DFT-r2SCAN run on CaGaGeH [P3m1], (11-20) surface, 10.4 Å film finished: surface energy γ = 0.88 J/m^2
DFT-PBEsol run on Hf5NbN6 [C2/m], (100) surface, 14.2 Å film finished: DOS near EF (about ±0.2 eV) = 0.476 states/eV per atom
PBE0 run on ScAlN2 [P3m1] finished: computed energy band gap = 4.89 eV
DFT-PBEsol run on Pb5S2Se3 [I4/mmm] finished: lowest optical phonon frequency at Γ (imaginary shown as negative) = 13.66 cm^-1
Stillinger-Weber (force field) run on Zn3CdSSeTe2 [Pmm2, orthorhombic] finished: S-wave velocity of the polycrystalline material = 2.368 km s⁻¹, Debye temperature (elastic) = 265.9 K
DFT (LDA) run on SrLi4CTe (11-20) surface [R3m, rhombohedral], 4.3 Å thick layer (remark: doubtful: the cells may differ in a second way, such as a distortion that only some of them made, so their differences needn't come from the stated change) finished: surface energy γ = 0.49 J/m^2
DFT-r2SCAN run on iron(III) antimonate [F222, orthorhombic], neutral iron self-interstitial (Fe(i)), 36-atom simulation cell, with respect to the elemental phases finished: E_form = 1.09 eV
vdW-DF run on ZrHf2N4 [Pm, monoclinic], neutral nitrogen self-interstitial (N(i)), 28-site supercell finished: net spin magnetization integrated over the cell = 1 Bohr magnetons, maximum local spin moment = 0.422 Bohr magnetons
MACE-MPA-0 (machine-learned potential) run on CaHfAs2 [R-3m, rhombohedral], neutral oxygen in an interstitial position (O(i)), in-plane biaxial strain of -0.5%, (0001) orientation (pseudocubic {111}), 28-atom simulation cell, elemental phases as reference finished: E_form = -2.48 eV
DFT-PBEsol run on iron(II) aluminate [Fd-3m, cubic], neutral iron monovacancy (V(Fe)), 28-site supercell finished: net spin magnetization integrated over the cell = 4.274 Bohr magnetons, maximum local spin moment = 3.755 Bohr magnetons
PBE+D3(BJ) run on WMoS2Se2 [Cm, monoclinic], two-dimensional crystal, 1L finished: computed minimum direct band gap = 1.636 eV [observed: WMoS2Se2 (alloy, P63/mmc): optical gap = 1.74 eV (nanostructure, UV-Vis absorbance)]
DFT-PBEsol run on Zn4Si3GeN8 [P1, triclinic] (remark: doubtful) finished: hole eff. mass (directional harmonic avg.) = 1.642 mₑ